Compound; Space group; Case; Theory; Remark; Result; measured
FeMoAs2; No. 31; (100) slab, 8.4 Å film; GGA-PBE; -; work function 4.47 eV; -
YLuSe2F2; No. 166; Hf replacing Lu, 1 in 4; GGA-PBE; -; "lattice constant a 3.998 Å; lattice constant c 26.75 Å; mean distance from the doped site to its 6 nearest neighbours 2.720 Å; change in volume per atom -1.896 %"; -
bcc Nb; -; (111) slab, 4.7 Å film; r²SCAN; -; density of states within about 0.2 eV of the Fermi level 0.834 states/eV per atom; -
PtPdTe2Se2; No. 6; -; DFT-LDA; -; density of states within about 0.4 eV of the Fermi level 0.394 states/eV per atom; -
Bi3SbSeTe5; No. 8; (010) slab, 4.3 Å film; GGA-PBE; -; ionization potential 4.98 eV; -
In2GaP3; No. 44; (010) slab, 18.2 Å film; GGA-PBEsol; -; "mean distance to the nearest neighbour 2.423 Å; distance between the film's outermost nuclei 16.48 Å; shortest distance between two atoms 2.353 Å"; -
α-Ti; P63/mmc; (11-20) surface, 4.4 Å film; GGA-PBEsol; -; work function 2.63 eV; Ti (hcp, P63/mmc): work function 4.33 eV
CSi3; No. 160; (11-20) slab, 4.9 Å film; GGA-PBE; doubtful: it includes the strain energy of another functional's geometry; surface energy 0.97 J/m²; -
CaCdS2O8; No. 38; (010) slab, 10.4 Å film; vdW-DF2; -; electron affinity 4.22 eV; -
TiAsCl; P3m1; -; PBE+D3(BJ); -; volume 20.3 Å³ per atom; -
NbAl12; No. 204; (001) slab, 11.4 Å film; optB88-vdW; doubtful: it includes the strain energy of another functional's geometry; surface energy 1.05 J/m²; -
InGa3TeSe3; P3m1; Br substituting for Te, under -0.75% of biaxial strain in the (0001) plane (on the ordered crystal's own axes), 1 in 4; SevenNet-l3i5+D3(BJ) (machine-learned potential); -; substitution energy -0.62 eV; -
FeCl3; -; Hf replacing Fe in a sheet, 1 in 8; GGA-PBE; doubtful; substitution energy -5.93 eV; -
InAlS3; R3c; P substituting for S, 1 in 18; GGA-PBE; -; substitution energy 2.12 eV; -
LiSbSe2; No. 11; (010) slab, 11.5 Å film; revPBE+D3(BJ); doubtful: it includes the strain energy of another functional's geometry; surface energy 0.38 J/m²; -
Pb5Sn3Se8; No. 10; neutral Se on the Pb site (site 3 of 3), 32-atom cell; GGA-PBEsol; -; "mean outward shift of the defect site's first shell of neighbours -0.016 Å; largest shift of a host atom 0.186 Å"; -
ScNb2VB4; Amm2; (010) surface, 8.3 Å film; RPBE; -; work function 3.22 eV; -
LaAlTe3; I-4m2; Ba substituting for La, 1 in 5; DFT-LDA; doubtful: it includes the strain energy of another functional's geometry; substitution energy 0.97 eV; -
ZnSnO3; R32; Sb substituting for Sn, 1 in 8; GGA-PBE; doubtful; substitution energy 1.09 eV; -
wurtzite InP; -; (10-10) slab, 10.8 Å film; HSE06@PBE; -; ionization potential 5.53 eV; InP (F-43m): ionisation energy 5.75 eV
ZnSb2O6; No. 136; neutral vacancy on the Zn sublattice, 36-atom cell; WC; doubtful: the moment doesn't fit the electron count, so bands are partly filled on this k-mesh; "calculated widest gap near the Fermi level 0.714 eV; calculated gap between filled and empty levels 0.000 eV"; undoped ZnSb2O6 (tri-rutile, P42/mnm): band gap 3.38 eV (single crystal, optical absorption)
La2Ti2O7; No. 36; N replacing O (site 2 of 7), 3.57% N; GGA-PBEsol; -; "lattice constant a 3.912 Å; lattice constant b 25.44 Å; lattice constant c 5.509 Å; mean distance from the doped site to its nearest neighbour 1.891 Å; change in volume per atom 0.226 %"; -
Pt; Fm-3m; (001) surface, 17.6 Å film; RPBE; -; density of states within about 0.2 eV of the Fermi level 1.845 states/eV per atom; -
BaSrNb2O6; No. 225; -; GGA-PBE; -; lattice constant a 8.193 Å; -
SnSi7C6Ge2; No. 6; Fe replacing Si (site 6 of 7), 7.14% Fe; r2SCAN+rVV10; -; "density of states within about 0.4 eV of the Fermi level 0.101 states/eV per atom; spin polarisation near the Fermi level -6.99 %"; -
CuGaS2; P3m1; (11-20) surface, 7.5 Å film; PET-OMat-S (machine-learned potential); -; surface energy 0.23 J/m²; -
ZrGeO4; I41/a; (001) surface, 7.9 Å film; HSE06@PBE; -; ionization potential 8.74 eV; -
B2AlAsSb2; No. 156; Ge replacing As, 1 in 4; PET-OMAD-S (machine-learned potential); -; substitution energy 1.15 eV; -
CaMgO4; No. 14; -; GGA-PBEsol; -; volume 11.0 Å³ per atom; -
Ti8C5; No. 166; B replacing C (site 2 of 3), 1 in 10; GGA-PBEsol; -; density of states within about 0.4 eV of the Fermi level 0.530 states/eV per atom; -
ilmenite-type NaNbO3; No. 148; (10-11) slab, 4.5 Å film; GGA-PBE; -; electron affinity 2.58 eV; -
LaRu2P2; I4/mmm; (101) surface, 3.8 Å film; GGA-PBEsol; -; "mean distance to the nearest neighbour 2.418 Å; distance between the film's outermost nuclei 2.408 Å; shortest distance between two atoms 2.267 Å"; -